Calculated properties

Fe3Ta2Zr (P4/mmm); DFT-PBEsol; net moment 0.32 μB/atom
CoIr2Fe (Pmmn); DFT-r2SCAN; density of states within about 0.2 eV of the Fermi level 0.987 states/eV per atom; spin polarisation near the Fermi level 22.46 %; largest spin moment on one atom 2.891 μB
TiLi2Br6 (P-31m); MACE-MPA-0+D3(BJ) (machine-learned potential); energy of formation -1.62 eV/atom
Ti4WC5 (R3m); DFT-PBEsol; volume 11.2 Å³/atom
Pt3La2Mg2 (R-3m); OFR2; density of states within about 0.2 eV of the Fermi level 0.545 states/eV per atom
trigonal selenium, [11-20] axis strained by +4.5%, remaining dimensions unchanged; r2SCAN+D3(BJ) (remark: doubtful); hole mass (harmonic mean over directions) 0.413 m_e; vs experiment: unstrained Se (trigonal, P3121): hole mass 1.4 m_e (density-of-states)
Al2In3N4Sb (R3m); SevenNet-l3i5 (machine-learned potential) (remark: without LO-TO splitting); top optical phonon 579 cm-1
calcium thioaluminate (I422), +1.6% strain applied along the [100] axis; PET-OMAD-S (machine-learned potential); energy relative to the unstrained cell 0.643 meV/atom; uniaxial stress, positive in tension 0.613 GPa
KInSe2 (I-42d); vdW-DF3-opt1 (remark: doubtful: it relaxed to a cell whose proportions differ from the given one's by over 8%); volume 31.3 Å³/atom; vs experiment: KInSe2 (C2/c): volume 31.17 Å³/atom (diffraction)
Cd4S2SeTe (C2); Stillinger-Weber (force field); transverse speed of sound in a polycrystal 2.399 km/s; elastic Debye temperature 262.4 K
Bi2O3 (P-421c), -1% biaxial strain in the (001) plane; DFT-r2SCAN; lattice constant a 7.773 Å; lattice constant c 5.646 Å; density 9.073 g/cm³; mean distance to the nearest neighbour 2.117 Å; shortest distance from O to its first shell of neighbours 2.107 Å; longest distance from O to its first shell of neighbours 2.404 Å; vs experiment: unstrained Bi2O3 (β, P-421c): a = 7.743, c = 5.631 Å; unstrained Bi2O3 (β, tetragonal, P-421c): density 9.14 g/cm³
Ru3CoAl4 (I4/mmm); DFT-r2SCAN; calculated band gap 0.00 eV